Computed values

At the DFT-r2SCAN level, TaCd$_3$ (space group Pm$\bar{3}$m) shows a volume of 19.4 Å³ per atom.
According to DFT-r2SCAN, LiCr$_3$O$_8$ (space group Pnnm) (spin polarization neglected) has a volume of 11.4 Å³ per atom.
At the optB88-vdW level, PdNiGe (space group Pmn2$_1$) shows a volume of 14.1 Å³ per atom.
At the DFT (LDA) level, InAlSb2 (space group P-4m2) (at 8 GPa) shows a volume of 27.4 Å³ per atom.
At the r2SCAN+rVV10 level, monoclinic aluminum orthoniobate (-3% biaxial strain parallel to (001)) shows a volume of 11.2 Å³ per atom.
At the PET-OMAD-S (machine-learned potential) level, Hf$_2$ZrCN$_2$ (space group Imm2) shows a volume of 11.8 Å³ per atom.
In the lab, LiNbO3 (R-3c) shows a volume of 10.29 Å³/atom (diffraction). At the DFT (LDA) level, lithium metaniobate (LiNbO$_3$) (space group R$\bar{3}$c) shows a volume of 9.0 Å³ per atom.
As measured, unstrained P2Se5 (P21/c) has a volume of 26.97 Å³/atom (295 K, diffraction). At the PET-OMAD-S (machine-learned potential) level, diphosphorus pentaselenide (P$_2$Se$_5$) (space group Fdd2) (+2.4% biaxial strain parallel to (100)) shows a volume of 28.9 Å³ per atom.
According to PET-MAD-S 1.6 (machine-learned potential), ordered Sc$_{0.25}$In$_{0.75}$N (space group P3m1) (-1.6% biaxial strain parallel to (0001)) has a volume of 15.0 Å³ per atom.
According to PET-OMat-S (machine-learned potential), FePtNi$_6$ (space group Cmcm) has a volume of 11.6 Å³ per atom.
According to DFT-PBEsol, InGa$_2$Sb$_3$ (space group I$\bar{4}$m2) (+1.2% biaxial strain parallel to (100)) has a volume of 31.1 Å³ per atom.
According to r2SCAN+rVV10, ordered Mg$_{0.75}$Zn$_{0.25}$O (space group Cmmm) has a volume of 9.3 Å³ per atom.
In the lab, TiO2 (P42/mnm) shows a volume of 10.38 Å³/atom (diffraction). According to GFN1-xTB (tight binding), titanium(IV) oxide (TiO$_2$) (space group Pnma) (remark: doubtful: it relaxed to a cell whose proportions differ from the given one's by over 8%) has a volume of 14.8 Å³ per atom.
According to DFT-PBE, Ba$_2$LaSbO$_6$ (space group R$\bar{3}$) (-2% biaxial strain parallel to (0001)) has a volume of 16.2 Å³ per atom.
According to MACE-MPA-0 (machine-learned potential), GeSiO$_3$ (space group Amm2) has a volume of 12.6 Å³ per atom.
According to DFT-PBE, GaPb$_3$ (space group P6$_3$/mmc) has a volume of 29.3 Å³ per atom.